When AlGa$_{5}$Sb$_{6}$ [Pm] is calculated with PET-OMat-S (machine-learned potential), the volume is 30.1 Å³ per atom.

When Ni$_{2}$La$_{3}$B$_{2}$N$_{3}$ [I4/mmm] (-1.2% biaxial strain in the (001) plane) is calculated with r²SCAN, the volume is 13.9 Å³ per atom. Measurements on unstrained Ni2La3B2N3 (I4/mmm) find a volume of 14.30 Å³/atom (diffraction).